First-principles data

DFT (PBE) predicts that the HfO2(1 0 0) surface (#137) (thickness t = 7.1 Å) has an IP of 6.0 eV.
DFT (PBEsol) gives Li3Au2F5 (Immm) a density ρ of 8.211 g cm⁻³, a ⟨dNN⟩ of 1.977 Å, a length of lattice vector a of 2.881 Å, a unit-cell edge length b of 3.762 Å, a cell length c of 19.02 Å and an Au–neighbour distance averaged over the 6 closest atoms of 2.633 Å.
DFT (PBE) predicts that the Li5Sn2(0001) surface (#166) (thickness t = 6.6 Å) has a WF of 2.8 eV.
vdW-DF gives a two-dimensional structure of SiGe3H an electron affinity χ of 4.0 eV.
WC predicts that a (001) film of Ta2NbSi6 (about 13 Å thick ({0001} on the underlying hexagonal axes), with Hf for the outermost Ta) has a N(E) within ~0.2 eV of EF of 0.579 states/eV per atom.
DFT (PBE) predicts that ScV4N5 (#123) has a N(E) within ~0.4 eV of EF of 0.611 states/eV per atom.
PBE0@PBE predicts that the ZrSiC2(10-10) surface (#186) (thickness t = 8.5 Å) has an electron affinity χ of 2.4 eV.
PET-OMat-S (machine-learned potential) gives L12 PdCu3 (Pm-3m) a mean atomic volume of 13 Å3/atom. Experiment gives it a volume of 12.56 Å³/atom (diffraction).
SCAN gives the MgZn2S3(0 1 0) surface (#8) (thickness t = 5.7 Å) an electron affinity χ of 2.9 eV.
DFT (PBE) gives B6N3AsP2 (P31m) a formation enthalpy of -0.1 eV per atom.
DFT (PBEsol) predicts that the Ga2AlNP2(1 0 0) surface (#44) (thickness t = 5.4 Å) has an electron affinity χ of 4.9 eV.
DFT-LDA predicts that neutral Se(Mo) (site 1 of 4) in ordered MoSe0.75S1.25 (#8) (pure-element reservoirs, 24-atom supercell) (remark: doubtful: it includes the strain energy of another functional's geometry) has a formation energy of 5.6 eV.